Calculated properties

Ca2CdO3 (Fddd, No. 70) / r2SCAN+rVV10 / formation enthalpy: -2.64 eV/atom
Ti2Ta3Au2 (I4/mmm, No. 139) / DFT (r2SCAN) / volume per atom: 17.3 Å3/atom
Hf2RuTe2 (I4/mmm, No. 139) / r2SCAN+rVV10 (remark: the magnetic order is undecided) / net magnetization: 0.22 μB/atom
2H-tantalum diselenide (P6_3/mmc, No. 194) / r2SCAN+D4 / interlayer slip barrier per unit area: 1.28 meV/Å^2 / interlayer slip barrier (harder-to-shear interface if there are two): 1.28 meV/Å^2
YN (yttrium nitride) (P6_3/mmc, No. 194) / DFT (r2SCAN) / theoretical direct band gap: 1.37 eV; vs expt.: YN (Fm-3m): smallest direct gap = 1.45 eV (powder, optical absorption edge)
CaTh4(AsO4)6 (P1) / DFT (r2SCAN) / shear modulus μ: 38 GPa / Young's modulus: 93 GPa
Mg25SnSe27 (Imm2) / r2SCAN+rVV10 / formation enthalpy: -1.39 eV/atom
Cu2S3 (P3m1, No. 156) / DFT (r2SCAN) / B0: 88 GPa